Calculated properties

## InB2Sb3 (space group Imm2)
PET-OMat-S (machine-learned potential) results
Debye temperature from elastic constants: 291.8 K

## FeS$_6$V$_2$ (space group C2/m), uniaxial [010] strain of +2%
r²SCAN+D3(BJ) results
longest V bond length in the first coordination shell: 2.513 Å
average lateral strain: -0.576 %

## AgBaLuS$_3$ (space group Cmcm), biaxially strained by +1% in the (001) plane, cell otherwise fixed
r2SCAN meta-GGA results
hole eff. mass (directional harmonic avg.): 0.618 m_e
ΔE vs. the undeformed cell: 1.702 meV/atom
mean in-plane stress (negative in compression): 1.324 GPa

## GeLiNaO$_6$Te (space group R3), biaxially strained by +2% in the (0001) plane, cell otherwise fixed
r2SCAN meta-GGA results
ΔE vs. the undeformed cell: 9.465 meV/atom
mean in-plane stress (negative in compression): 6.891 GPa

## Ge$_4$Ni$_6$Pt (space group P3m1)
r2SCAN meta-GGA results
E$_{form}$: -0.2 eV per atom

## Hg$_2$PbTe$_4$Zn (space group R3m)
DFT-LDA results
theoretical bandgap energy: 0.0 eV

## AgBiInNi$_3$ (space group P$\bar{6}$m2)
r2SCAN meta-GGA results
E$_{form}$: 0.3 eV per atom

## B$_4$Mn$_3$ (space group Immm), under an applied pressure of 8 GPa
r2SCAN meta-GGA results
cell volume per atom: 8 Å3/atom
observed: B4Mn3 (Immm) at ambient pressure: volume = 8.24 Å³/atom (diffraction)

## TiZrO4 (space group C2/m)
PET-OMat-S (machine-learned potential) results
cell volume per atom: 14 Å3/atom

## Nb$_5$Ni (space group Cmmm)
r2SCAN meta-GGA results
cell volume per atom: 17 Å3/atom
observed: Nb5Ni (Fd-3m): volume = 16.44 Å³/atom (diffraction)

## Ag$_2$Au$_3$CaMg (space group C2)
MACE-MPA-0 (machine-learned potential) results
cell volume per atom: 20 Å3/atom

## TaNbAs2 (space group Imm2)
vdW-DF2 results
cell volume per atom: 19 Å3/atom

## Bi (space group Pnma)
MS1 results
remark: doubtful
density of states within about 0.4 eV of the Fermi energy: 0.473 states/eV per atom

## BaFeGeO$_6$ (space group P312)
r2SCAN meta-GGA results
E$_{form}$: -1.7 eV per atom

## C$_2$Si$_2$Y$_3$ (space group I4/mmm)
r2SCAN meta-GGA results
cell volume per atom: 18 Å3/atom

## AgCd$_2$Pd$_5$ (space group I4/mmm)
r2SCAN meta-GGA results
density of states within about 0.2 eV of the Fermi energy: 0.568 states/eV per atom